HISS run on CoFBr in #11 finished: net magnetic moment μ = 1.00 μ_B/atom
r2SCAN run on NdCoSi₃ in #107 finished: net magnetic moment μ = 0.67 μ_B/atom
r2SCAN+SOC run on cubic perovskite strontium ferrate(IV) in #221 finished: net magnetic moment μ = 0.77 μ_B/atom [observed: saturation moment per atom = 0.7 μB (in a saturating field, 4 K, pulsed-field magnetization along [111])]
r2SCAN-L run on Ag₂FeBr₄ in #65 finished: net magnetic moment μ = 0.57 μ_B/atom
TM run on Y₂TiInN in #123 finished: net magnetic moment μ = 0.27 μ_B/atom
LDA run on CrC2 in P6/mmm (remark: not the ground state) finished: net magnetic moment μ = 0.00 μ_B/atom
AM05 run on RuAgBi₂O₆ in #146 finished: net magnetic moment μ = 0.03 μ_B/atom
vdW-DF-cx+SOC run on MnRh in Pm-3m finished: net magnetic moment μ = 2.04 μ_B/atom
HSE06 run on spinel MgV₂O₄ in #227, -1.6% uniaxial strain parallel to [001] (remark: not the ground state) finished: net magnetic moment μ = 0.57 μ_B/atom
r2SCAN run on Co₂In₃ in #164 finished: net magnetic moment μ = 0.43 μ_B/atom
PBEsol run on CrCdInF₆ in #149, cell parameters taken from MoCdInF₆ finished: net magnetic moment μ = 0.33 μ_B/atom
rVV10 run on copper(II) oxide (CuO) in #29, cell parameters taken from SnO finished: net magnetic moment μ = 0.18 μ_B/atom